Calculations on LiBSiO4 (I-4) with HSEsol yield a calculated direct band gap of 8.899 eV.
Measurements on ZnS (sphalerite, F-43m) at ambient pressure find a band gap of 3.6 eV. With PBE0@PBE, we obtain for zinc-blende ZnS (F-43m, No. 216) (at 3 GPa) a calculated direct band gap of 4.331 eV.
In the lab, BP (F-43m) shows a smallest direct gap of 4.25 eV (film, photo- and electroreflectance). With HSE06@PBE, we obtain for zinc-blende BP (F-43m, No. 216) a calculated direct band gap of 4.325 eV.
Experiment gives unstrained CdTe (F-43m) a band gap of 1.44 eV. Calculations on zinc-blende CdTe (F-43m) (+3% biaxial strain in the (001) plane) with WC yield a calculated direct band gap of 0.442 eV.
As measured, unstrained BaS (NaCl structure, Fm-3m) has a smallest direct gap of 3.94 eV (2 K, at X). Calculations on NaCl-type BaS (biaxially strained by +0.8% in the (001) plane) with hybrid DFT (HSE06) yield a calculated direct band gap of 3.291 eV.
With hybrid DFT (HSE06), we obtain for InGa2N3 (P3m1, No. 156) (at the lattice parameters of InAl2N3) a calculated direct band gap of 1.793 eV.
Measurements on YOF (R-3m) at ambient pressure find a band gap of 7.2 eV (powder). With WC, we obtain for rhombohedral YOF (R-3m, No. 166) (at 5 GPa) a calculated direct band gap of 5.021 eV.
Calculations on ZnSiN2 (R3m, No. 160) (biaxially strained by -1.5% in the (0001) plane) with PBE+D3(BJ) yield a calculated direct band gap of 0.832 eV.
With hybrid DFT (HSE06), we obtain for Sr2NCl (R-3m, No. 166) a calculated direct band gap of 2.880 eV.
When BN (hexagonal (h-BN), P63/mmc) is measured, the smallest direct gap is 6.4 eV (film, 300 K, photocurrent spectroscopy). With PBE0@PBE, we obtain for BN (P-6m2, No. 187) (biaxially strained by -1.5% in the (0001) plane) a calculated direct band gap of 6.655 eV.
Calculations on GeSiC2 (R3m) (+3% biaxial strain in the (0001) plane) with DFT (PBEsol) yield a calculated direct band gap of 1.712 eV.
In experiments on LiCl (NaCl structure, Fm-3m) at ambient pressure, the band gap is 9.4 eV. With GW (G0W0 from PBE), we obtain for rock-salt LiCl (at 6 GPa) a calculated direct band gap of 9.937 eV.
Calculations on otavite (CdCO3) (R-3c) with DFT (PBEsol) yield a calculated direct band gap of 3.694 eV.